At the r2SCAN level, Ba<sub>2</sub>BiNbO<sub>6</sub> [Amm2] (remark: doubtful) shows a m<sub>e</sub>* of 3.55 m₀.
According to GW (G₀W₀@PBEsol), Si3C5 [P-43m] has a calculated minimum vertical band gap of 2.206 eV.
At the PBEsol level, ZrHfSiO6 [P2221] (P2221 order with 100% unlike pairs) (remark: doubtful) shows a hole effective mass (harmonic mean over directions) of 2.442 m₀.
According to r2SCAN, BAlAs<sub>2</sub> [P3m1] has an E<sub>f</sub> of -0.10 eV atom⁻¹.
According to PBE, Sc<sub>5</sub>In<sub>2</sub>N<sub>7</sub> [R-3m] (biaxial ε<sub>∥</sub> = +1.5%, (0001) plane) has a calculated minimum vertical band gap of 1.615 eV.
According to rVV10, ordered Sn<sub>0.625</sub>Ge<sub>0.375</sub>O [P4mm] (ordering with P4mm symmetry, 50% of pairs unlike) has a volume per atom of 17.3 Å³/atom.
According to EAM (force field), CoAl<sub>3</sub> [Pm-3m] (+2.4% uniaxial strain parallel to [111]) has an energy difference ΔE with respect to the unstrained lattice of 3.070 meV atom⁻¹ and a σ (uniaxial, tension positive) of 2.773 GPa.
According to PBEsol, FePd [R-3m] has an E<sub>f</sub> of 0.04 eV atom⁻¹.
At the SevenNet-l3i5 (machine-learned potential) level, AgAuCu<sub>2</sub>Sn<sub>4</sub> [P3m1] shows a lowest zone-centre optic mode frequency (negative when imaginary) of 42.44 cm^-1.
At the PBE+D3 level, half-Heusler LiZnN (ε<sub>biax</sub> = +1.6% in the (110) plane, all other strains zero) shows an energy difference ΔE with respect to the unstrained lattice of 4.944 meV atom⁻¹ and a mean in-plane normal stress in the tension-positive convention of 4.402 GPa.
At the GW (G₀W₀@PBEsol) level, ferroelectric orthorhombic HfO<sub>2</sub> shows a calculated minimum vertical band gap of 6.338 eV. Experiment gives HfO2 (monoclinic, P21/c) a smallest direct gap of 5.61 eV (powder, 300 K, diffuse reflectance).
According to PBEsol, Sr<sub>2</sub>FeVO<sub>6</sub> [P4/mmm] (pressure: 4 GPa) has a DOS within ~0.2 eV of E<sub>F</sub> of 0.263 states/eV per atom, a spin polarization around the Fermi energy of -33.07 % and a largest local magnetic moment (spin contribution) of 2.566 μ_B.
At the SevenNet-0 (machine-learned potential) level, Fe<sub>2</sub>CuNi<sub>5</sub> [Pmmm] shows a lowest zone-centre optic mode frequency (negative when imaginary) of 117.9 cm^-1.
At the r2SCAN+D3(BJ)-ATM level, ordered GaP<sub>0.25</sub>As<sub>0.5</sub>Sb<sub>0.25</sub> [Amm2] (fixed Al<sub>4</sub>PAs<sub>2</sub>Sb cell) shows a calculated minimum vertical band gap of 0.180 eV.
According to PET-MAD-S 1.6 (machine-learned potential), Tl<sub>2</sub>InI<sub>3</sub> [Cmmm] has an E<sub>f</sub> of -0.79 eV atom⁻¹.
According to PBEsol, wurtzite InP has a Voigt–Reuss–Hill shear modulus of 31.35 GPa, an E<sub>VRH</sub> of 81.12 GPa and a total energy with respect to the R-3m structure of -90.34 meV atom⁻¹. In experiments on InP (F-43m), the shear modulus is 34.3 GPa (isotropic average of measured elastic constants) and the Young's modulus is 89 GPa.
At the PW91 level, ordered In<sub>0.75</sub>Ga<sub>0.25</sub>As<sub>0.25</sub>Sb<sub>0.75</sub> [Pmm2] (+3.6% shear deformation between [100] and [010]) shows an energy difference ΔE with respect to the unstrained lattice of 1.990 meV atom⁻¹ and a shear stress of 0.540 GPa.
According to PBE, TiMo<sub>4</sub> [Fmmm] has a calculated band gap of 0.00 eV.
At the r2SCAN+rVV10 level, Al<sub>3</sub>As<sub>2</sub>Sb [P3m1] (biaxial ε<sub>∥</sub> = +1%, (10-10) plane) shows a m<sub>e</sub>* of 0.34 m₀.
At the PBEsol level, Li4CaMgSi2 [R3m] shows a calculated band gap of 0.00 eV.
According to revPBE+D3(BJ), a free-standing 2D crystal of ordered GaSe<sub>0.5</sub>S<sub>0.5</sub> has a calculated band gap of 2.40 eV.
According to PBE, TaTiSe<sub>2</sub>Te<sub>2</sub> [P3m1] has a DOS within ~0.2 eV of E<sub>F</sub> of 0.678 states/eV per atom.
At the optB88-vdW level, pyrochlore Bi<sub>2</sub>Sn<sub>2</sub>O<sub>7</sub> [Fd-3m] (pressure: 4.5 GPa) shows a calculated minimum vertical band gap of 3.013 eV.
At the r2SCAN level, GePb<sub>3</sub>C<sub>3</sub>Sn [Pmm2] (-1.5% uniaxial strain parallel to [100]) shows a volume per atom of 20.6 Å³/atom.
According to PW91, Cr2WHfN4 [P3m1] (remark: doubtful) has a DOS within ~0.4 eV of E<sub>F</sub> of 0.524 states/eV per atom.
According to PBEsol, GaAl<sub>2</sub>PAs<sub>2</sub> [P3m1] (+1% axial strain along [0001] at fixed cross-section) (remark: doubtful) has a static k value of 12.5.
According to PBE, Hf<sub>2</sub>Ta<sub>3</sub>C<sub>5</sub> [C2/m] (-3% axial strain along [010] at fixed cross-section) has a DOS within ~0.2 eV of E<sub>F</sub> of 0.270 states/eV per atom and a σ (uniaxial, tension positive) of -22.67 GPa.
At the PET-OMat-S (machine-learned potential) level, ordered Sr<sub>0.5</sub>Ca<sub>0.5</sub>GaHF<sub>4</sub> [I4/mmm] (biaxial ε<sub>∥</sub> = -1%, (100) plane) shows a volume per atom of 13.7 Å³/atom.
At the PBEsol level, LaLi [Pm-3m] shows a volume per atom of 27.7 Å³/atom.
At the MACE-MPA-0 (machine-learned potential) level, InAl3P2Sb2 [Pm] shows a volume per atom of 26.0 Å³/atom.
According to PBE+U, RbSrCrO3 [Cmce] has a lattice parameter along the a axis of 5.741 angstrom, a cell parameter along the b axis of 11.47 angstrom and a length of lattice vector c of 12.75 angstrom.
At the PBEsol level, NdFeNi4 [P-6m2] (-3.6% uniaxial strain along [0001]) shows a volume per atom of 13.3 Å³/atom.